## ZrHf2Si2Ge (Cmmm), under 15 GPa
DFT (PBE) results
volume: 16.4 Å³/atom

## FeCoPt2 (Fm-3m)
EAM (force field) results
remark: not the ground state
volume: 12.4 Å³/atom

## ordered Hf0.5Ti2.5CN (C2)
GFN1-xTB (tight binding) results
volume: 11.7 Å³/atom

## ScNbNi2 (Pm), +3% uniaxial strain along [001]
MACE-MPA-0 (machine-learned potential) results
volume: 15.5 Å³/atom

## BiSb3Se2Te4 (Imm2)
MACE-MPA-0 (machine-learned potential) results
volume: 30.9 Å³/atom

## Ba2HfZrO6 (P4/mmm), at 12 GPa
PET-OMAD-S+D3(BJ) (machine-learned potential) results
volume: 13.3 Å³/atom

## ordered HgSe0.5Te0.5 (P3m1)
DFT (PBE) results
volume: 33.9 Å³/atom

## ordered Ge0.625Si0.375 (P3m1), under 0.5 GPa
DFT (PBE) results
volume: 22.3 Å³/atom

## Fe3Pt4Ni5 (Amm2)
DFT (PBEsol) results
volume: 12.4 Å³/atom

## SnPtSe4 (P-3m1), +0.75% biaxial strain in the (0001) plane
vdW-DF-cx results
volume: 23.5 Å³/atom

## Si7Ge4Sn3 (Cm), +1.2% (010) biaxial strain
DFT (PBE) results
volume: 24.8 Å³/atom

## beta-CuSe, -0.8% (001) biaxial strain
vdW-DF-C09 results
volume: 19.3 Å³/atom
experiment: unstrained CuSe (P63/mmc): volume 19.31 Å³/atom (diffraction)

## Nb2O5 (Pbam)
MACE-MPA-0 (machine-learned potential) results
volume: 17.7 Å³/atom
experiment: Nb2O5 (C2/c): volume 11.91 Å³/atom (diffraction)

## PdAuSn8 (C222)
PET-MAD-S 1.6 (machine-learned potential) results
volume: 24.9 Å³/atom

## Ag7Cd (Cmmm), +2% (010) biaxial strain
GFN1-xTB (tight binding) results
volume: 19.0 Å³/atom

## InGaPAs (P3m1)
DFT-LDA results
volume: 23.5 Å³/atom

## Li2FeNi3O8 (R-3m), +1.5% uniaxial strain along [0001]
DFT (PBEsol) results
remark: doubtful
volume: 9.2 Å³/atom

## chalcopyrite ZnSnP2 (I-42d)
SevenNet-0 (machine-learned potential) results
volume: 23.3 Å³/atom

## CdGe2Cl6 (P-3m1)
DFT-LDA results
volume: 23.5 Å³/atom

## alpha-Si3N4, -2.25% (0001) biaxial strain
DFT (PBEsol) results
volume: 10.2 Å³/atom
experiment: unstrained Si3N4 (P31c): volume 10.49 Å³/atom (diffraction)

## BiTiO3 (R3m)
r2SCAN meta-GGA results
volume: 12.7 Å³/atom

## In2GaP2Bi (P3m1), -1% biaxial strain in the (0001) plane
DFT (PBEsol) results
volume: 26.9 Å³/atom

## Pd2B (I4/mcm)
r2SCAN meta-GGA results
volume: 11.7 Å³/atom
experiment: Pd2B (Pnnm): volume 12.47 Å³/atom (diffraction)

## KN3 (P4/mmm)
DFT (PBEsol) results
volume: 17.1 Å³/atom
experiment: KN3 (I4/mcm): volume 16.62 Å³/atom (diffraction)

## La2Pd3IrPb4 (P4mm)
DFT (PBE) results
volume: 24.7 Å³/atom

## Be4TeSe7 (F-43m)
r2SCAN meta-GGA results
volume: 24.0 Å³/atom

## InTe (P63/mmc), -1.2% (0001) biaxial strain
PBEsol+D3(BJ) results
volume: 32.7 Å³/atom
experiment: unstrained InTe (Fm-3m): volume 29.22 Å³/atom (diffraction)

## Y2PbZrO6 (R32)
optB88-vdW results
volume: 15.2 Å³/atom

## In2GaSeS3 (P3m1), uniaxially strained by +4.5% along [11-20]
rev-vdW-DF2 results
volume: 25.3 Å³/atom

## SiP2O7 (P63/m), +3% (0001) biaxial strain
DFT-LDA results
volume: 11.7 Å³/atom
experiment: unstrained SiP2O7 (P21/c): volume 10.88 Å³/atom (diffraction)

## Li6CdIn5 (P3m1)
MACE-MPA-0 (machine-learned potential) results
volume: 19.9 Å³/atom

## Ca2ZrMnBi4 (P-4m2)
DFT (PBEsol) results
volume: 27.2 Å³/atom